DFT results

| crystal | space group | case | theory | remark | result | lab value |
|---|---|---|---|---|---|---|
| B2 WMo | Pm-3m | - | DFT (PBE) | - | C44 122.7 GPa; VRH Poisson's ratio 0.293; aggregate compressional wave velocity V_P 5.661 km/s; transverse sound velocity v_t of the polycrystalline aggregate 3.064 km/s; Debye temperature from elastic constants 405.1 K | - |
| Ti₂RuAl | P3m1 | - | PET-MAD-S 1.6 (machine-learned potential) | - | C44 41.84 GPa; VRH Poisson's ratio 0.316; aggregate compressional wave velocity V_P 5.771 km/s; transverse sound velocity v_t of the polycrystalline aggregate 2.991 km/s; Debye temperature from elastic constants 396.3 K | - |
| technetium | Fm3̄m | - | DFT (PBEsol) | - | C44 199.5 GPa; VRH Poisson's ratio 0.291; aggregate compressional wave velocity V_P 6.848 km/s; transverse sound velocity v_t of the polycrystalline aggregate 3.716 km/s; Debye temperature from elastic constants 511.9 K | Tc (A3, P63/mmc): Debye temperature 411 K; Tc (hcp, P63/mmc): Poisson's ratio 0.309 (polycrystal, 298 K), longitudinal speed of sound 6220 m/s (polycrystal, 298 K), transverse speed of sound 3270 m/s, or 3.27 km/s (polycrystal, 298 K) |
| YTaO4 | I41/amd | - | PET-OMAD-S (machine-learned potential) | - | C44 28.67 GPa; VRH Poisson's ratio 0.360; aggregate compressional wave velocity V_P 5.447 km/s; transverse sound velocity v_t of the polycrystalline aggregate 2.550 km/s; Debye temperature from elastic constants 350.9 K | - |
| MoAl₅ | P6₃22 | - | PET-OMAD-S (machine-learned potential) | - | C44 99.51 GPa; VRH Poisson's ratio 0.205; aggregate compressional wave velocity V_P 7.714 km/s; transverse sound velocity v_t of the polycrystalline aggregate 4.701 km/s; Debye temperature from elastic constants 625.0 K | - |
| RuNiAl2 | Fm-3m | - | DFT (PBEsol) | - | C44 123.8 GPa; VRH Poisson's ratio 0.296; aggregate compressional wave velocity V_P 6.696 km/s; transverse sound velocity v_t of the polycrystalline aggregate 3.605 km/s; Debye temperature from elastic constants 516.9 K | - |
| HfWTiC₃ | P3m1 | - | PET-OMAD-S (machine-learned potential) | - | C44 204.2 GPa; VRH Poisson's ratio 0.236; aggregate compressional wave velocity V_P 6.654 km/s; transverse sound velocity v_t of the polycrystalline aggregate 3.910 km/s; Debye temperature from elastic constants 585.5 K | - |
| antifluorite lithium telluride | - | - | DFT (PBE) | - | C44 20.88 GPa; VRH Poisson's ratio 0.211; aggregate compressional wave velocity V_P 3.868 km/s; transverse sound velocity v_t of the polycrystalline aggregate 2.340 km/s; Debye temperature from elastic constants 270.5 K | - |
| LiPdGa2 | Fm-3m | - | DFT-LDA | - | C44 73.95 GPa; VRH Poisson's ratio 0.361 | - |
| graphite (carbon) | P6₃/mmc | external pressure of 8 GPa | rev-vdW-DF2 | - | C44 14.45 GPa; VRH Poisson's ratio 0.227 | C (graphite, P63/mmc) at ambient pressure: C44 3.84 GPa (inelastic neutron scattering), Poisson's ratio 0.31 (polycrystal, 298 K, isotropic graphite, extrapolated to zero porosity) |
| niobium | - | - | DFT (PBE) | - | C44 15.63 GPa; VRH Poisson's ratio 0.429; aggregate compressional wave velocity V_P 4.967 km/s; transverse sound velocity v_t of the polycrystalline aggregate 1.756 km/s; Debye temperature from elastic constants 225.3 K | C44 29 GPa (bcc), Poisson's ratio 0.397 (293 K, isotropic aggregate), longitudinal speed of sound 5.1 km/s (298 K), transverse speed of sound 2092 m/s (293 K), Debye temperature 277 K (from elastic constants, T to 0 K) |
| stishovite (SiO2) | P42/mnm | - | DFT (PBEsol) | - | C44 241.2 GPa; maximum zone-centre vibrational frequency of the computational cell 926.2 cm^-1; VRH Poisson's ratio 0.210; aggregate compressional wave velocity V_P 11.67 km/s; transverse sound velocity v_t of the polycrystalline aggregate 7.074 km/s; Debye temperature from elastic constants 1170 K | C44 258 GPa (stishovite, Brillouin scattering), Poisson's ratio 0.217 (single crystal, Hill average of measured single-crystal constants), longitudinal speed of sound 11.78 km/s (stishovite, polycrystal, 298 K, ultrasonic interferometry), transverse speed of sound 7.36 km/s (stishovite, 298 K, isotropic average from elastic moduli), Debye temperature 1183 K (single crystal, from elastic constants, mean sound speed from measured single-crystal elastic constants) |
| zircon-type YAsO4 | I41/amd | - | PET-OMAD-S (machine-learned potential) | - | C44 60.73 GPa; VRH Poisson's ratio 0.313; aggregate compressional wave velocity V_P 6.604 km/s; transverse sound velocity v_t of the polycrystalline aggregate 3.444 km/s; Debye temperature from elastic constants 485.5 K | - |
| CsAu₃Te₂ | P3̄m1 | - | PET-OMat-S (machine-learned potential) | - | C44 4.00 GPa; VRH Poisson's ratio 0.337; aggregate compressional wave velocity V_P 1.102 km/s; transverse sound velocity v_t of the polycrystalline aggregate 0.547 km/s; Debye temperature from elastic constants 53.46 K | - |
| HfNbGe2 | P4/mmm | - | PET-MAD-S 1.6 (machine-learned potential) | - | C44 19.64 GPa; VRH Poisson's ratio 0.330; aggregate compressional wave velocity V_P 4.819 km/s; transverse sound velocity v_t of the polycrystalline aggregate 2.429 km/s; Debye temperature from elastic constants 305.0 K | - |
| GaBP₂ | P3m1 | - | PBEsol+D3(BJ) | - | C44 62.25 GPa; VRH Poisson's ratio 0.223; Vickers hardness (empirical model) 11.88 GPa; aggregate compressional wave velocity V_P 7.604 km/s; transverse sound velocity v_t of the polycrystalline aggregate 4.538 km/s; Debye temperature from elastic constants 600.0 K | - |
| cadmium cyanamide | R3̄m | - | PET-OMAD-S (machine-learned potential) | - | C44 9.44 GPa; VRH Poisson's ratio 0.392; aggregate compressional wave velocity V_P 5.001 km/s; transverse sound velocity v_t of the polycrystalline aggregate 2.110 km/s; Debye temperature from elastic constants 301.6 K | - |
| TiCuAl | I4mm | - | EAM (force field) | doubtful: it relaxed to a cell whose proportions differ from the given one's by over 8% | C44 53.97 GPa; VRH Poisson's ratio 0.315; aggregate compressional wave velocity V_P 5.027 km/s; transverse sound velocity v_t of the polycrystalline aggregate 2.613 km/s; Debye temperature from elastic constants 348.7 K | - |
| LaSe | Fm-3m | on the lattice of LaS | DFT (PBEsol) | - | C44 11.63 GPa; directionally averaged bare plasma frequency 6.001 eV; product of resistivity and electron mean free path, averaged over directions 10.97 10⁻¹⁶ Ω m²; VRH Poisson's ratio 0.351 | - |
| HfNiGe | F4̄3m | - | DFT (PBEsol) | - | C44 93.89 GPa; VRH Poisson's ratio 0.260; aggregate compressional wave velocity V_P 5.137 km/s; transverse sound velocity v_t of the polycrystalline aggregate 2.925 km/s; Debye temperature from elastic constants 383.1 K | - |
| W₃Re₂ | R3̄m | - | SevenNet-l3i5 (machine-learned potential) | - | C44 80.76 GPa; VRH Poisson's ratio 0.379; aggregate compressional wave velocity V_P 4.843 km/s; transverse sound velocity v_t of the polycrystalline aggregate 2.139 km/s; Debye temperature from elastic constants 287.1 K | - |
| aluminum nitride | - | - | PET-OMAD-S (machine-learned potential) | - | C44 104.2 GPa; VRH Poisson's ratio 0.248; aggregate compressional wave velocity V_P 10.36 km/s; transverse sound velocity v_t of the polycrystalline aggregate 5.999 km/s; Debye temperature from elastic constants 906.3 K | C44 120 GPa (wurtzite, 300 K), Poisson's ratio 0.237 (isotropic average of measured elastic constants), longitudinal speed of sound 11 km/s, transverse speed of sound 6.27 km/s (typical polycrystalline ceramic, density 3.23 g/cm3), Debye temperature 1150 K (wurtzite) |
| TiMoN | P3m1 | - | PET-OMat-S (machine-learned potential) | - | C44 70.55 GPa; VRH Poisson's ratio 0.300; aggregate compressional wave velocity V_P 7.130 km/s; transverse sound velocity v_t of the polycrystalline aggregate 3.808 km/s; Debye temperature from elastic constants 548.7 K | - |
| LiTlSe₂ | I4̄2d | - | PET-OMAD-S (machine-learned potential) | - | C44 17.17 GPa; VRH Poisson's ratio 0.324; aggregate compressional wave velocity V_P 2.833 km/s; transverse sound velocity v_t of the polycrystalline aggregate 1.447 km/s; Debye temperature from elastic constants 161.4 K | - |